Within r²SCAN, FeCoBa4N4 [P-1, no. 2] is found to have a volume per atom of 21.9 A^3/atom.
TaAs2 [Immm, no. 71] was studied in r²SCAN, where its volume per atom equals 18.3 A^3/atom.
Within r²SCAN, Nb2Sr3CS4 [P63/mmc, no. 194] is found to have a volume per atom of 20.6 A^3/atom.
Within r²SCAN, WZrBaN4 [R-3, no. 148] is found to have a volume per atom of 18.1 A^3/atom.
Within r²SCAN, W [P63/mmc, no. 194] is found to have a volume per atom of 16.3 A^3/atom. Measurements on W (Im-3m) find a volume of 15.85 Å³/atom (diffraction).
anti-K2NiF4-type Ca4As2O was studied in r²SCAN, where its volume per atom equals 22.6 A^3/atom.
α-MnSe [Fm-3m] was studied in r2SCAN+rVV10, where its volume per atom equals 19.6 A^3/atom. Experiment gives it a volume of 20.66 Å³/atom (diffraction).
PtNi2Fe4 [P4/mmm, no. 123] was studied in r²SCAN, where its volume per atom equals 12.1 A^3/atom.